First-principles data

Within PBE+D3, tetragonal dimanganese boride (I4/mcm, no. 140) is found to have a spin moment of manganese of 0.99 Bohr magnetons and a spin moment of boron of 0.00 Bohr magnetons.

Within revTPSS, olivine-type Mg2GeSe4 is found to have a computed bandgap of 1.6 eV. Measurements on Mg2GeSe4 (Pnma) find a band gap of 2.02 eV (orthorhombic, single crystal).

Within B3LYP, akimotoite (magnesium metasilicate) is found to have a mean atomic volume of 9 Å^3/atom. Experiment gives it a volume of 8.75 Å³/atom (diffraction).

B2 RhGa (Pm-3m) was studied in PET-OMat (a learned potential that was trained on PBE), at its own relaxed structure and not DFT's, where its mean atomic volume equals 14 Å^3/atom. As measured, RhGa (Pm-3m) has a volume of 13.55 Å³/atom (diffraction).

Within DFT (PBE), cubic germanium(II) telluride (Fm-3m, no. 225) is found to have a high-frequency relative permittivity of 76.3. Measurements on GeTe (R3m) find an electronic permittivity of 36 (295 K).

NaBrO3 (P213) was studied in HSE06 hybrid DFT, where its high-frequency relative permittivity equals 2.48.

Within B3LYP, EuWO4 (europium(II) tungstate) (I4_1/a, no. 88) is found to have a computed smallest direct gap of 2.26 eV.

Within MS2, alpha-diarsenic tritelluride (C2/m, no. 12) is found to have a mean atomic volume of 28 Å^3/atom. Experiment gives it a volume of 28.35 Å³/atom (300 K, diffraction).

LaVO4 (lanthanum orthovanadate) (P2_1/c, no. 14) was studied in HSEsol (remark: without LO-TO splitting), where its highest Γ-point phonon frequency equals 935 1/cm. In experiments on LaVO4 (P21/c), the highest zone-centre phonon is 882 cm⁻¹ (single crystal, polarized Raman).

otavite (CdCO3) (R-3c) was studied in MS2, where its formation energy per atom equals -1.3 eV/atom. As measured, it has a formation enthalpy of -751 kJ/mol, or -1.56 eV/atom (298 K).

Within BEEF-vdW, Sr2Co2O5 (Ima2) is found to have a spin moment of cobalt of 2.51 Bohr magnetons and a spin moment of oxygen of 0.35 Bohr magnetons. In experiments on it, the ordered moment is 3.12 μB (for Co, give or take 0.13, the larger of two, on the octahedral site, at 10 K, by neutron diffraction, on a powder).

α-MnS (Fm-3m) was studied in LAK, where its formation energy per atom equals -1.1 eV/atom. Experiment gives it a formation enthalpy of -48.8 kcal/mol (green, I).

Ga4SnS7 (Pc, no. 7) was studied in r2SCAN+D4, where its length of lattice vector a equals 7.268 Å, its b-axis length equals 6.364 Å, its unit cell dimension c equals 12.427 Å and its ∠(a, c) equals 106.56 deg. In the lab, it shows a = 7.269, b = 6.361, c = 12.408 Å (293 K, X-ray diffraction, on the paper's own axes).

Within rVV10, zinc gallium oxide spinel is found to have a mean atomic volume of 11 Å^3/atom.

Ni2Mo3O8 (P6_3mc, no. 186) was studied in DFT (PBEsol), where its mean atomic volume equals 11 Å^3/atom.

Within PBE0, spinel CoCr2O4 (Fd-3m) is found to have an εs of 10.